At the HSE06 with spin-orbit coupling level, tetragonal Tl2CdGeS4 [I-42m] shows a calculated band gap E_g of 1.25 eV.
At the HSE06 hybrid DFT level, trigonal Li2CaO2 [P-3m1] shows a calculated band gap E_g of 6.39 eV.
According to r2SCAN, averaged at 300 K, over all directions, triclinic BiCu16In8Al7Se16S16 [P1] has an avg. m_h* of 2.49 m_e.
At the r2SCAN+rVV10 level, the (11-2) surface of Cu2CdGeSe3S [Cm] shows a surface energy of 0.60 J/m^2.
According to r2SCAN meta-GGA, the (10-10) surface plane of trigonal Ti3MoGa2 [P-3m1] has an E_vac − E_F of 3.98 eV.
According to r2SCAN+rVV10, NaLaCuTe4 [P4/nmm] has a volume of 27.9 Å^3/atom.
According to r2SCAN+D4, the (101) surface plane of triclinic Te2O3F2 [P-1] has a surface energy of 0.39 J/m^2.
At the r2SCAN meta-GGA level, the (010) surface plane of orthorhombic AgMg2GaS4 [Pmn21] shows a surface energy of 0.53 J/m^2.
According to GGA-PBEsol, the (11-21) surface plane of hexagonal LaMgPd [P-62m] has a surface energy of 0.99 J/m^2.
According to r2SCAN+rVV10, post-perovskite calcium stannate has a ρ of 5.69 g cm⁻³, a ΔE vs. competing phases of 29 meV per atom and an E_coh per atom of 5.37 eV/atom. In the lab, CaSnO3 (perovskite type, Pnma) shows a density of 5.572 g/cm³ (X-ray cell volume).
According to HSE06 with spin-orbit coupling where it matters, at 300 K, cubic dicalcium silicate [Fd-3m] has a m*_DOS,e (HSE06) of 0.61 m_e.
At the r2SCAN meta-GGA level, petedunnite (CaZnSi2O6) shows a ρ of 3.85 g cm⁻³, a ΔE vs. competing phases of 9 meV per atom and an E_coh per atom of 5.85 eV/atom.
According to r2SCAN meta-GGA, the (101) surface plane of orthorhombic SrAg2Ga [Pnma] has an E_vac − E_F of 2.58 eV.
According to DD-r2SCANH with spin-orbit coupling, rhombohedral NaSbSe2 [R-3m] has a calculated band gap E_g of 1.20 eV. Experiment gives NaSbSe2 (Fm-3m) a band gap of 1.3 eV (298 K, approximate).
According to r2SCAN meta-GGA, the (11-22) surface plane of hexagonal CaSmGa [P63/mmc] has a surface energy of 1.03 J/m^2.
According to GGA-PBEsol, the (01-15) surface plane of rhombohedral Ti3N2 [R-3c] has a surface energy of 2.77 J/m^2.
At the r2SCAN+U level, the (010) surface plane of monoclinic LiNi3AlO5 [Cm] shows an ionisation energy of 5.29 eV.
According to r2SCANh, TiSn2O4 [P42/mbc] has a calculated band gap E_g of 1.87 eV. Experimentally, it has an optical gap of 1.5 eV (roughly, the onset of the photovoltage, at an unstated temperature, by surface photovoltage spectroscopy, on a powder).
According to r2SCAN+rVV10, monoclinic In32CAs28P4 [P2] (no spin) has a volume of 27.6 Å^3/atom.
At the r2SCAN+rVV10 level, AgPd2Se4 [P2/m] shows a volume of 21.8 Å^3/atom.
According to r2SCAN+rVV10, the (101) surface of SmCo4Sn6 [I-42m] has an E_vac − E_F of 4.00 eV.
According to r2SCAN meta-GGA, Tm3Al4 [Immm] (remark: 4f moments left out; the magnetic order is undecided) has a largest site-resolved magnetic moment of 0.17 μB, a magnetisation μ_0M of 0.07 T, an unsigned degree of spin polarisation at E_F of 22 % and an energy by which FM order is favored over the best competing order of 3 meV per magnetic atom.
According to r2SCAN meta-GGA, cubic Ra2CaOsO6 [Fm-3m] has an E_form of -2.48 eV/atom.
According to r2SCAN meta-GGA, orthorhombic TiNb3Ni12 [Pmm2] has a ρ of 8.99 g cm⁻³, a ΔE vs. competing phases of 16 meV per atom, an E_coh per atom of 5.30 eV/atom and a N(E_F) of 0.68 per eV per atom.